Calculated properties

Q: What does r2SCAN give for ordered Mg₀.₅Zn₀.₅S₀.₇₅Te₀.₂₅ (#38) (-3.6% uniaxial strain along [010], other dimensions held) (remark: without LO-TO splitting)?
A: The highest Γ-point phonon frequency is 410 1/cm.

Task: estimate the GFN1-xTB (tight binding) result for Cu₂ZnCl₄ (#121) (remark: without LO-TO splitting).
Answer: highest Γ-point phonon frequency 260 1/cm

Q: What does SevenNet-0 (machine-learned potential) give for BaTlS₆I (#187) (remark: without LO-TO splitting)?
A: The highest Γ-point phonon frequency is 623 1/cm.

Q: What does PBEsol give for TaNbGe (#69) (remark: without LO-TO splitting)?
A: The highest Γ-point phonon frequency is 306 1/cm.

Task: estimate the r2SCAN result for InBiOTe (#67) (at 1.5 GPa) (remark: without LO-TO splitting).
Answer: highest Γ-point phonon frequency 376 1/cm

Q: What does PBEsol give for Sc₃IrGaAl₂Ge₂ (#38) (remark: without LO-TO splitting)?
A: The highest Γ-point phonon frequency is 378 1/cm.

Q: What does PET-MAD-S 1.6 (machine-learned potential) give for SbAlPAs (#115) (remark: without LO-TO splitting)?
A: The highest Γ-point phonon frequency is 382 1/cm.

Task: estimate the PBEsol result for PbS (lead sulphide) (#160) (remark: without LO-TO splitting).
Answer: highest Γ-point phonon frequency 226 1/cm
In experiments on PbS (Fm-3m), the highest zone-centre phonon is 65 cm⁻¹ (at 300 K).

Task: estimate the r2SCAN result for ordered Sn₀.₅Ge₂.₅N₄ (#216) (remark: without LO-TO splitting).
Answer: highest Γ-point phonon frequency 912 1/cm

Q: What does r2SCAN give for VRh2 (Cmcm) (remark: without LO-TO splitting)?
A: The highest Γ-point phonon frequency is 255 1/cm.

Task: estimate the PET-MAD-S 1.6 (machine-learned potential) result for LaIrAs (#109) (+1% biaxial strain in the (100) plane) (remark: without LO-TO splitting).
Answer: highest Γ-point phonon frequency 225 1/cm

Q: What does MACE-MPA-0+D3(BJ) (machine-learned potential) give for InAl₂B₂N₅ (#44) (+1.5% uniaxial strain along [001]) (remark: without LO-TO splitting)?
A: The highest Γ-point phonon frequency is 893 1/cm.